First-principles data

In experiments on Li (Im-3m), the volume is 21.61 Å³/atom (293 K, diffraction).
Task: estimate the PET-MAD-S 1.6 (machine-learned potential) result for Li (R-3m).
Answer: volume 21.4 A^3/atom

Q: What does GGA-PBEsol give for $\mathrm{V_{As}}^{0}$ (next to 3 Ga and 1 In) in As4 Ga3 In1 (No. 38) (32-site supercell)?
A: The average nearest-neighbor outward relaxation at the defect site is -0.203 Å and the maximum host-atom displacement is 1.012 Å.

Q: What does GGA-PBE give for CSi2 (C2/m)?
A: The near-Fermi-level density of states (DOS, window half-width ≈ 0.2 eV) is 0.194 states/eV per atom.

Q: What does GGA-PBEsol give for Li2 Mo1 O6 Ti1 (No. 146) (remark: doubtful)?
A: The average electron effective mass is 1.39 m0.